Calculated properties

## C8H18N2Te4 [C2/m, No. 12]
HSE06+D3(BJ) results
effective mass of electrons: 0.96 m₀

## A15 V3Ge [Pm-3n], +1.5% uniaxial strain along [110]
r2SCAN results
calculated band gap: 0.0 eV
experiment: unstrained V3Ge (Pm-3n): band gap 0 eV (a metal, no gap)

## Y4Hf3 [I4/mmm], +3% biaxial strain in the (001) plane
HSE06 results
remark: doubtful: the average over energy may be far from the value at the Fermi level itself, and can even change the other way
electronic density of states near the Fermi level (within about 0.2 eV): 1.223 states/eV per atom

## Pt12MnTi3 [Im-3m, No. 229]
r2SCAN results
formation enthalpy: -0.9 eV/atom

## Cd3Y2Si2 [C2/m, No. 12]
LDA results
remark: doubtful: it includes the strain energy of another functional's geometry
formation enthalpy: -0.5 eV/atom

## SnY4SbS2 [P2/m, No. 10]
PET-OMAD-S (machine-learned potential) results
volume: 24 Å³ per atom

## C6H2B2Cl2S4 [P-1, No. 2], under 2 GPa pressure
HSE06+D3 results
remark: doubtful: two programs disagree under rVV10
effective mass of electrons: 1.30 m₀

## LuBaP2O8 [P-3m1, No. 164], (0001) plane strained biaxially by +2%
r²SCAN+D4 results
volume: 16 Å³ per atom

## In2V3TiGe2 [P3m1, No. 156]
LDA results
calculated band gap: 0.0 eV

## CdCs2S2 [Ibam, No. 72]
HSE06 results
calculated minimum direct band gap: 3.296 eV

## Tl2Ga2Se3S [Fmm2]
PET-MAD-S 1.6 (machine-learned potential) results
volume: 26 Å³ per atom

## TeCl4 [I41/amd, No. 141]
PBE0@PBE results
calculated band gap: 4.7 eV